Calculated properties

## FePt$_{2}$Ni (space group P4/mmm, No. 123)
DFT-PBEsol results
lattice constant a: 3.810 Å
lattice constant c: 3.629 Å
density: 15.90 g/cm³
mean distance to the nearest neighbour: 2.631 Å
experiment: a = 3.871, c = 3.635 Å (ferronickelplatinum), density = 15.39 g/cm³ (ferronickelplatinum, calculated from X-ray cell)

## LiMnVF$_{6}$ (space group P4$_{2}$nm, No. 102)
DFT-r2SCAN results
lattice constant a: 4.694 Å
lattice constant c: 9.365 Å
density: 3.651 g/cm³
mean distance to the nearest neighbour: 1.970 Å
experiment: a = 4.735, c = 9.41 Å (293 K, diffraction); LiMnVF6 (trigonal, LiMnGaF6 type, P321): density = 3.705 g/cm³ (X-ray density)

## Gd$_{2}$Pd$_{3}$Si$_{5}$ (space group Ibam, No. 72)
PBE+U results
lattice constant a: 9.983 Å
lattice constant b: 11.68 Å
lattice constant c: 5.948 Å

## MgBeZn$_{2}$S$_{4}$ (space group R3m, No. 160)
DFT-PBEsol results
lattice constant a: 3.743 Å
lattice constant c: 37.05 Å
density: 3.240 g/cm³
mean distance to the nearest neighbour: 2.249 Å
shortest distance from Be to its first shell of neighbours: 2.077 Å
longest distance from Be to its first shell of neighbours: 2.245 Å

## GdNi$_{8}$As$_{2}$P$_{3}$ (space group Pmmn, No. 59)
PBE+U results
lattice constant a: 3.619 Å
lattice constant b: 10.59 Å
lattice constant c: 9.705 Å

## α-Fe
DFT-PBE results
lattice constant a: 2.843 Å
density: 8.075 g/cm³
mean distance to the nearest neighbour: 2.462 Å
experiment: a = 2.866 Å (bcc, 293 K, high-purity iron), density = 7.874 g/cm³ (at STP)

## HfTiO4 (space group I-4m2), -2.4% biaxial strain in the (001) plane
DFT-PBEsol results
lattice constant a: 3.785 Å
lattice constant c: 10.38 Å
density: 6.485 g/cm³
mean distance to the nearest neighbour: 1.964 Å
shortest distance from Hf to its first shell of neighbours: 1.987 Å
longest distance from Hf to its first shell of neighbours: 2.164 Å
experiment: unstrained HfTiO4 (Pbcn): density = 7.21 g/cm³

## Ge3Sn3N8 (space group P-6), at 10 GPa
DFT-PBE results
lattice constant a: 8.222 Å
lattice constant c: 3.202 Å
density: 6.077 g/cm³
mean distance to the nearest neighbour: 1.891 Å
mean distance from the Sn site to its 4 nearest neighbours: 2.031 Å

## AlSbP$_{2}$Br$_{2}$ (space group P2/m, No. 10), at p = 1 GPa
DFT-PBEsol results
lattice constant a: 4.651 Å
lattice constant b: 3.856 Å
lattice constant c: 7.716 Å
density: 4.498 g/cm³
mean distance to the nearest neighbour: 2.454 Å
shortest distance from P to its first shell of neighbours: 2.116 Å

## Ba$_{2}$TaIrO$_{6}$ (space group P4/mmm, No. 123), under biaxial strain of +4.5% in the (001) plane
DFT-r2SCAN results
lattice constant a: 4.294 Å
lattice constant c: 7.893 Å
density: 8.488 g/cm³
mean distance to the nearest neighbour: 2.196 Å
shortest distance from Ta to its first shell of neighbours: 1.911 Å
longest distance from Ta to its first shell of neighbours: 2.147 Å

## InAl4P2As3 (space group R3m), +2% uniaxial strain along [0001]
DFT-PBEsol results
lattice constant a: 3.992 Å
lattice constant c: 50.27 Å
density: 3.659 g/cm³
mean distance to the nearest neighbour: 2.447 Å
shortest distance from P to its first shell of neighbours: 2.397 Å
longest distance from P to its first shell of neighbours: 2.569 Å

## TiTaAl$_{2}$ (space group P2/m, No. 10)
DFT-PBE results
lattice constant a: 5.041 Å
lattice constant b: 2.855 Å
lattice constant c: 5.095 Å
density: 6.901 g/cm³
mean distance to the nearest neighbour: 2.838 Å
β of the conventional cell: 111.9 °

## Au$_{3}$AgIn (space group P3m1, No. 156)
DFT (LDA) results
lattice constant a: 4.476 Å
lattice constant c: 5.557 Å
density: 14.01 g/cm³
mean distance to the nearest neighbour: 2.703 Å
shortest distance from Au to its first shell of neighbours: 2.676 Å
longest distance from Au to its first shell of neighbours: 3.165 Å

## MgZnGa$_{4}$O$_{8}$ (space group F$\bar{4}$3m, No. 216)
DFT-PBEsol results
lattice constant a: 8.354 Å
density: 5.657 g/cm³
mean distance to the nearest neighbour: 1.978 Å

## Zr$_{3}$V$_{2}$Si$_{3}$ (space group Cmcm, No. 63)
DFT-PBE results
lattice constant a: 3.616 Å
lattice constant b: 11.33 Å
lattice constant c: 13.27 Å

## LiVF$_{3}$ (space group R$\bar{3}$, No. 148)
DFT-PBEsol results
lattice constant a: 4.822 Å
lattice constant c: 15.09 Å
density: 3.767 g/cm³
mean distance to the nearest neighbour: 1.930 Å
shortest distance from Li to its first shell of neighbours: 1.899 Å
longest distance from Li to its first shell of neighbours: 2.128 Å

## AuSbAsCl (space group P3m1), at 4 GPa
PBE+D3(BJ) results
lattice constant a: 3.613 Å
lattice constant c: 22.55 Å
density: 8.384 g/cm³
mean distance to the nearest neighbour: 2.711 Å
shortest distance from As to its first shell of neighbours: 2.588 Å
longest distance from As to its first shell of neighbours: 2.805 Å

## ScIn4AlN6 (space group Cm), +1% uniaxial strain along [100]
DFT-PBE results
lattice constant a: 12.91 Å
lattice constant b: 3.476 Å
lattice constant c: 8.227 Å
density: 5.727 g/cm³
mean distance to the nearest neighbour: 2.071 Å
shortest distance from Al to its first shell of neighbours: 1.928 Å

## TiNbO$_{4}$ (space group P$\bar{4}$m2, No. 115), at p = 1.5 GPa
DFT-PBEsol results
lattice constant a: 3.443 Å
lattice constant c: 5.048 Å
density: 5.683 g/cm³
mean distance to the nearest neighbour: 1.960 Å
shortest distance from O to its first shell of neighbours: 1.960 Å
longest distance from O to its first shell of neighbours: 1.960 Å

## In2GaS3 (space group Immm), -0.75% biaxial strain in the (001) plane
DFT-PBE results
lattice constant a: 3.863 Å
lattice constant b: 5.677 Å
lattice constant c: 11.88 Å
density: 5.043 g/cm³
mean distance to the nearest neighbour: 2.739 Å
shortest distance from S to its first shell of neighbours: 2.712 Å

## Ba2TiZrO6 (space group P4/mmm), at 4.5 GPa
DFT-PBEsol results
lattice constant a: 4.071 Å
lattice constant c: 8.073 Å
density: 6.327 g/cm³
mean distance to the nearest neighbour: 2.158 Å

## Sn$_{2}$TiTaO$_{6}$ (space group Pmm2, No. 25), under biaxial strain of -1% in the (001) plane
DFT-r2SCAN results
lattice constant a: 3.936 Å
lattice constant b: 7.944 Å
lattice constant c: 4.179 Å
density: 7.144 g/cm³
mean distance to the nearest neighbour: 1.984 Å
shortest distance from Ta to its first shell of neighbours: 1.837 Å

## β-NaS, under biaxial strain of +3% in the (11$\bar{2}$0) plane
DFT-PBEsol results
lattice constant a: 4.537 Å
lattice constant c: 10.34 Å
density: 2.035 g/cm³
mean distance to the nearest neighbour: 2.522 Å
shortest distance from S to its first shell of neighbours: 2.162 Å
longest distance from S to its first shell of neighbours: 2.162 Å
experiment: unstrained NaS (β, Li2O2 type, P63/mmc): density = 2.05 g/cm³; unstrained NaS (P63/mmc): a = 4.494, c = 10.228 Å (X-ray rotation and powder photographs)

## delta-WN (space group P$\bar{6}$m2, No. 187)
DFT-PBEsol results
lattice constant a: 2.845 Å
lattice constant c: 2.882 Å
density: 16.27 g/cm³
mean distance to the nearest neighbour: 2.185 Å
shortest distance from N to its first shell of neighbours: 2.185 Å
longest distance from N to its first shell of neighbours: 2.185 Å
experiment: a = 2.893, c = 2.826 Å (delta, hexagonal), density = 15940 kg/m³ (hexagonal)

## GaB$_{5}$N$_{3}$P$_{3}$ (space group P$\bar{6}$m2, No. 187)
rev-vdW-DF2 results
lattice constant a: 3.033 Å
lattice constant c: 19.93 Å
density: 2.705 g/cm³
mean distance to the nearest neighbour: 1.752 Å

## Dy4Rh6CoSi6 (space group Im-3m)
DFT-PBE results
lattice constant a: 8.275 Å

## SrZrO$_{3}$ (space group Pm$\bar{3}$m, No. 221), at p = 5 GPa
DFT-PBEsol results
lattice constant a: 4.085 Å
density: 5.525 g/cm³
mean distance to the nearest neighbour: 2.212 Å
mean distance from the Sr site to its 12 nearest neighbours: 2.889 Å
experiment: SrZrO3 (cubic perovskite, Pm-3m) at ambient pressure: a = 4.154 Å (high-temperature phase, stable above 1360 K); SrZrO3 (cubic, Pm-3m) at ambient pressure: density = 5.48 g/cm³ (theoretical (X-ray) density)

## ScGa3N4 (space group P-6m2), at 1.5 GPa
DFT-PBE results
lattice constant a: 3.470 Å
lattice constant c: 9.076 Å
density: 5.442 g/cm³
mean distance to the nearest neighbour: 2.003 Å
shortest distance from N to its first shell of neighbours: 2.003 Å
longest distance from N to its first shell of neighbours: 2.320 Å

## CsScMoWO$_{8}$ (space group P3m1, No. 156)
DFT-PBE results
lattice constant a: 5.893 Å
lattice constant c: 8.416 Å
density: 3.843 g/cm³
mean distance to the nearest neighbour: 1.937 Å

## ordered CdS0.25Se0.25Te0.5 (space group No. 160)
DFT-PBE results
lattice constant a: 4.489 Å
lattice constant c: 44.04 Å
density: 5.288 g/cm³
mean distance to the nearest neighbour: 2.704 Å

## TeMoO$_{6}$ (space group P4/mbm, No. 127), at p = 10 GPa
DFT-r2SCAN results
lattice constant a: 5.090 Å
lattice constant c: 7.459 Å
density: 5.493 g/cm³
mean distance to the nearest neighbour: 1.871 Å
shortest distance from Te to its first shell of neighbours: 1.864 Å
longest distance from Te to its first shell of neighbours: 1.877 Å

## MgLa$_{2}$Co$_{4}$Ge$_{4}$ (space group Cmcm, No. 63)
DFT-PBE results
lattice constant a: 10.36 Å
lattice constant b: 6.852 Å
lattice constant c: 10.98 Å